Computed values

| compound | space group | system | functional | remark | highest zone-center phonon frequency [cm-1] | lab value |
|---|---|---|---|---|---|---|
| Ga6AsSb5 | Pmm2 | - | DFT (PBEsol) | without LO-TO splitting | 242 | - |
| Ba2 Br2 C1 N2 | C2/m, No. 12 | (001)-plane biaxial strain: -1.5% | DFT (PBEsol) | without LO-TO splitting | 1990 | - |
| zinc(II) oxide | F-43m, No. 216 | uniaxial [001] strain of +2.4% | r2SCAN meta-GGA | without LO-TO splitting | 400 | ZnO (P63mc): highest zone-centre phonon 552 cm⁻¹ (the silent B1 mode, at 10 K, by inelastic neutron scattering, on a single crystal) |
| In1 Mg2 Rh3 | Cmmm, No. 65 | - | DFT-LDA | without LO-TO splitting | 325 | - |
| Ga2 Ti1 Zn1 | P4/mmm, No. 123 | with the lattice vectors of MgTiGa2 | r2SCAN meta-GGA | without LO-TO splitting | 238 | - |
| Au2ZnGeSe4 | I-42m | - | DFT (PBEsol) | without LO-TO splitting | 244 | - |
| Nb1 Pd1 Pt1 | I4mm, No. 107 | - | r2SCAN meta-GGA | doubtful: differences from other cells or methods may come from unequal k-meshes, smearings or other settings; without LO-TO splitting | 200 | - |
| P1 Se1 V1 | Immm, No. 71 | - | DFT (PBEsol) | without LO-TO splitting | 451 | - |
| Cs1 Cu1 K4 O2 Se1 | P4/mmm, No. 123 | +1.5% strain along [001], no Poisson relaxation | r2SCAN meta-GGA | without LO-TO splitting | 623 | - |
| MgAgSe2O6 | C2/m | -1.2% uniaxial strain along [100] | SevenNet-l3i5 (machine-learned potential) | without LO-TO splitting | 847 | - |
| ordered SnS0.25Se0.75 | Pmmm, No. 47 | with the lattice vectors of Pb4SSe3 | r2SCAN meta-GGA | without LO-TO splitting | 155 | - |
| Cu1 Lu1 O2 | R-3m, No. 166 | +2% equibiaxial strain in (10-10), other strain components zero | HSE06 hybrid DFT | without LO-TO splitting | 641 | - |